Simulation summary

Within DFT (PBEsol), Cd2Mn2PAs (No. 99) is found to have a DOS within ~0.2 eV of EF of 0.753 states/eV per atom and a highest spin moment of any atom of 2.833 μ_B.

Within DFT (PBEsol), ruthenium metal (No. 225) is found to have a bulk elastic modulus of 342 GPa. Experimentally, Ru (hcp, P63/mmc) has a bulk modulus of 320.8 GPa.

Within DFT (PBE), an ultrathin sheet of WSeTe (+2% biaxial strain in its plane) (remark: doubtful) is found to have a reciprocal of the direction-averaged inverse hole effective mass of 3.751 m_0.

scandium orthotantalate (No. 7) (at 12 GPa) was studied in vdW-DF-C09, where its V/N equals 10.0 Å³/atom.

GeSiN2O (No. 8) (-2.4% biaxial strain in the (100) plane) was studied in PET-MAD-S 1.6+D3(BJ) (machine-learned potential), where its V/N equals 12.1 Å³/atom.

Within DFT (PBE), Li6PBi (No. 187) (+1.5% biaxial strain in the (0001) plane) is found to have a (0001) out-of-plane strain of -0.084 %.

NbTaCSi (No. 160) was studied in SevenNet-l3i5 (machine-learned potential), where its heat of formation equals -0.57 eV/atom.

Within DFT (PBEsol), an ultrathin sheet of Mg2Br3F is found to have a conduction-band effective mass of 0.52 m_0.

YAl7N8 (P3m1) was studied in HSE06@PBE, where its calculated band gap Eg equals 3.76 eV.

Within PBE+D3(BJ), W3ReSe8 (P-6m2) (at 6 GPa) is found to have a V/N of 18.1 Å³/atom.

rhombohedral barium titanium oxide (No. 160) (-0.8% uniaxial strain along [0001]) was studied in DFT (PBEsol), where its average transverse strain equals 0.100 %.

PdNiGeSi (No. 26) was studied in DFT (PBE), where its DOS within ~0.2 eV of EF equals 0.247 states/eV per atom.

Ag5CuSn2 (No. 6) was studied in PBE+D3, where its calculated band gap Eg equals 0.00 eV.

CaCdAsI (No. 25) (on the lattice of CaMgAsI) was studied in DFT (PBE), where its conduction-band effective mass equals 0.21 m_0.

rock-salt hafnium monocarbide was studied in DFT (PBEsol), where its volumetric mass density equals 12.94 g/cc, its average distance from each atom to its closest neighbor equals 2.303 Å, its unit-cell parameter a equals 4.607 Å and its mean distance between the hafnium site and the 6 closest atoms equals 2.303 Å. In the lab, HfC (Fm-3m) shows a density of 12.6 g/cm³ (NaCl type) and a = 4.644 Å (NaCl type).

Within hybrid DFT (HSE06), strontium titanium oxide (No. 99) (-0.8% biaxial strain in the (001) plane) is found to have a calculated minimum direct energy gap of 3.934 eV. In experiments on unstrained SrTiO3 (cubic perovskite, Pm-3m), the smallest direct gap is 3.77 eV (single crystal, 300 K, spectroscopic ellipsometry).

Within r2SCAN+D3(BJ), vanadium(III) oxide chloride (No. 59) (-0.8% biaxial strain in the (001) plane) is found to have a highest spin moment of any atom of 1.875 μ_B, an energy relative to the unstrained structure of 1.450 meV atom⁻¹ and an average of the two in-plane principal stresses (tension taken as positive) of -1.630 GPa. In the lab, unstrained VOCl (orthorhombic, Pmmn) shows an ordered moment of 1.48 μB (for V, 4 K).

CdBe3SeTe3 (No. 25) was studied in DFT (PBEsol), where its heat of formation equals -0.40 eV/atom.

1T-tantalum(IV) sulfide (No. 164) was studied in PBE+D3(BJ), where its lowest ω_opt(Γ) (< 0 if imaginary) equals 226.7 1/cm.

Ni8In2Se (No. 123) was studied in DFT (r2SCAN), where its DOS within ~0.4 eV of EF equals 0.614 states/eV per atom.

Al3AgSn (No. 8) was studied in PET-OMat-S (machine-learned potential), where its V/N equals 19.2 Å³/atom.

CsCl-type ruthenium monoaluminide was studied in DFT (PBE), where its DOS within ~0.2 eV of EF equals 0.788 states/eV per atom.

Within GFN1-xTB (tight binding), B2NP (No. 35) is found to have a lowest ω_opt(Γ) (< 0 if imaginary) of -167.2 1/cm.

SrHg (No. 221) was studied in PET-OMAD-S (machine-learned potential), where its longitudinal wave speed cL in a polycrystal equals 2.647 km/s, its isotropic aggregate VS equals 1.518 km/s and its Debye temperature ΘD from the average sound velocity equals 161.6 K.

Within DFT (PBEsol), mercury titanate (No. 74) is found to have a heat of formation of -1.95 eV/atom.

Within DFT (PBEsol), YTi4Cu3O12 (Im-3) (-0.8% uniaxial strain along [111]) is found to have a DOS within ~0.4 eV of EF of 0.343 states/eV per atom and a highest spin moment of any atom of 0.001 μ_B.

Within DFT (PBEsol), Na2AuScF6 (No. 225) (remark: without LO-TO splitting) is found to have an ω_max(Γ) of 554 1/cm.

MgZn3O4 (No. 156) (-2.4% biaxial strain in the (0001) plane) was studied in DFT (PBEsol) (remark: doubtful: the differences between the cells may be largely numerical noise or rounding), where its reciprocal of the direction-averaged inverse hole effective mass equals 0.715 m_0.

Hf2GeSiO8 (No. 44) was studied in revTPSS, where its conduction-band effective mass equals 0.38 m_0.

gallium orthophosphate (No. 82) was studied in SCAN, where its calculated band gap Eg equals 5.46 eV. When GaPO4 (P3121) is measured, the band gap is 7.1 eV.

indium metal (No. 166) was studied in SevenNet-l3i5 (machine-learned potential) (remark: doubtful: it relaxed to a cell whose proportions differ from the given one's by over 8%), where its maximum phonon frequency at Γ (simulation cell) equals 79.61 1/cm.

Cd2SSe (No. 12) (+1.5% biaxial strain in the (100) plane, other dimensions held) was studied in DFT (PBE), where its average distance from each atom to its closest neighbor equals 2.683 Å, its smallest first-neighbour distance of cadmium equals 2.670 Å and its maximum first-shell Cd–neighbour separation r_max equals 3.133 Å.